Simulation summary

1. Li₂RaGeSe₄ [I-42m]: rVV10 calculated smallest direct gap 1.172 eV
2. GeSn₂Te₃ [P-3m1]: r2SCAN0 calculated smallest direct gap 0.916 eV
3. HfPbSi2O8 [I-4m2]: hybrid DFT (HSE06) calculated smallest direct gap 3.125 eV
4. BaB2SnO6 [R-3]: MS1 calculated smallest direct gap 4.636 eV
5. PbLaS₂F [P4/nmm], keeping the BaLaS₂F lattice: vdW-DF-cx (remark: doubtful: the gap is so narrow that the bands may be crossed or inverted) calculated smallest direct gap 0.620 eV
6. germanium(II) sulfide (GeS) [P3m1], (0001) biaxial strain, ε∥ = +2%, ε⊥ = 0: OFR2 calculated smallest direct gap 1.555 eV; vs observed: unstrained GeS (Pnma): smallest direct gap 1.7 eV (single crystal, 20 K, photoreflectance)
7. Ga5AlP6 [P3m1]: DFT (PBEsol) calculated smallest direct gap 1.368 eV
8. silver monoiodide (AgI) [Cmme]: evGW0@r2SCAN calculated smallest direct gap 3.825 eV; vs observed: AgI (P63mc): band gap 2.8 eV
9. ordered Mg₀.₇₅Cd₀.₂₅S [R-3m], keeping the Mg₃ZnS₄ lattice: DD-r2SCANH calculated smallest direct gap 4.097 eV
10. Pb₄SSe₂Te [R3m]: hybrid DFT (HSE06) calculated smallest direct gap 0.925 eV
11. NaAlPH [P6₃mc], P = 2.5 GPa: DFT (PBEsol) calculated smallest direct gap 2.878 eV
12. CdZn₅S₄Se₂ [P3m1], shear strain of +1.12% between the [11-20] and [1-100] directions: DD-RSH-CAM+SOC calculated smallest direct gap 2.167 eV
13. Sr2MgSe3 [Immm], on the lattice of Ca2MgSe3: revM06 calculated smallest direct gap 4.944 eV, median energy of the optical transitions 8.851 eV
14. Mg₂CdHgTe₄ [Pm]: hybrid DFT (HSE06) calculated smallest direct gap 1.489 eV
15. FePS [P2₁/c]: r2SCAN+rVV10 calculated smallest direct gap 0.975 eV
16. BiBr3 [C2/m], +1% biaxial strain in the (001) plane: hybrid DFT (HSE06) calculated smallest direct gap 3.472 eV
17. POFCl2 [P21/c], at 6 GPa: evGW0@PBEsol calculated smallest direct gap 9.048 eV
18. Ba₄Cu₂AsP [P2/m], keeping the Ba₄Au₂AsP lattice: DFT (r2SCAN) calculated smallest direct gap 0.870 eV
19. ordered Hg₀.₅Mg₀.₅Se [Pmc2₁], +3.6% biaxial strain parallel to (001): vdW-DF3-opt1 calculated smallest direct gap 0.443 eV
20. AgHg₂InSe₄ [I-42m], -1% biaxial strain parallel to (001): hybrid DFT (HSE06) calculated smallest direct gap 0.429 eV, energy relative to the unstrained cell 0.859 meV/atom, mean in-plane stress, positive in tension -0.508 GPa
21. BaSrMgB₂S₆ [Cm], -2% biaxial strain parallel to (100): hybrid DFT (HSE06) calculated smallest direct gap 2.588 eV
22. K₂Cd₂OSe₂ [C2/m], +3% biaxial strain parallel to (010): GW (G0W0 from r2SCAN) calculated smallest direct gap 2.410 eV
23. N₂S₃O [Cc]: DFT-LDA calculated smallest direct gap 2.258 eV
24. silicon monotelluride (SiTe) [Cmc2₁]: M06-SX calculated smallest direct gap 1.203 eV
25. GaBAs₂ [P-4m2], P = 6 GPa: PBE0-1/3 calculated smallest direct gap 2.509 eV
26. lithium hydride (LiH) [R3m], -1.5% biaxial strain parallel to (0001): TPSSh calculated smallest direct gap 4.339 eV, energy relative to the unstrained cell 3.414 meV/atom, mean in-plane stress, positive in tension -2.153 GPa
27. Bi₄P₂S₃ [P-3m1], keeping the Bi₄As₂S₃ lattice: TM calculated smallest direct gap 0.924 eV
28. silver antimony diselenide (AgSbSe₂) [Pnma]: DFT (r2SCAN) calculated smallest direct gap 1.121 eV
29. Cd₃HgZn₃Se₇ [R3m], keeping the Cd₃HgZn₃S₇ lattice: hybrid DFT (HSE06) calculated smallest direct gap 1.321 eV
30. PbSiS₄ [I-4], keeping the GeSiS₄ lattice: TASK calculated smallest direct gap 1.344 eV
31. Mg₂Cd₄S₃Se₃ [P3m1]: B3PW91 calculated smallest direct gap 2.402 eV
32. ordered Hf₀.₇₅Zr₀.₂₅Se₂ [P-3m1], P = 4 GPa: hybrid DFT (HSE06) calculated smallest direct gap 1.526 eV